Bi3SbO7 (P-1): calculated and measured properties

Volume: calculated: r²SCANh 14.93 Å³/atom; hybrid DFT (HSE06) 15.1 Å³/atom; DFT (PBE) 15.46 Å³/atom; HSE06+D3 14.44 Å³/atom; SevenNet-0+D3(BJ) (machine-learned potential) 14.77 Å³/atom; DFT (r2SCAN) 15.01 Å³/atom; r²SCAN+rVV10 14.78 Å³/atom | measured: 14.88 Å³/atom (diffraction)
Band gap: calculated: DFT (PBEsol) 2.12 eV; hybrid DFT (HSE06) 3.53 eV; G0W0 from r²SCAN 3.85 eV; GW (G0W0 from r²SCAN) 3.85 eV; r²SCANh 3.60 eV; mBJ 3.04 eV; DFT (r2SCAN) 2.84 eV; r²SCAN+rVV10 2.74 eV; DD-r²SCANH with spin-orbit coupling 3.84 eV; DD-RSH-CAM with spin-orbit coupling 3.94 eV; HSE06+D3 3.58 eV; HSE06@PBE 3.31 eV; DFT (PBE) 2.19 eV; an optimally tuned hybrid with spin-orbit coupling 3.61 eV | measured: 2.71 eV (powder, UV-vis diffuse reflectance)